Calculated properties

Formula, Space group, System, Theory, Remark, Result, experimental value
MgNaSb, F-43m, -, PET-OMat-S (machine-learned potential), -, mean atomic volume 28.5 Å3/atom, MgNaSb (P4/nmm): volume 27.57 Å³/atom (diffraction)
Au3PSSe3, Cm, -, TASK, doubtful: the gap is so narrow that the bands may be inverted, effective mass of electrons 0.32 m0, -
CaFeOTe, P2₁/m, with the lattice vectors of CaFeOSe, hybrid DFT (HSE06), "doubtful: differences from other cells or methods may come from unequal k-meshes, smearings or other settings", highest spin magnetic moment among all atomic sites 3.320 Bohr magnetons, -
MnTa₂W₃, R-3m, -, AM05, -, net spin moment 0.28 μB per atom, -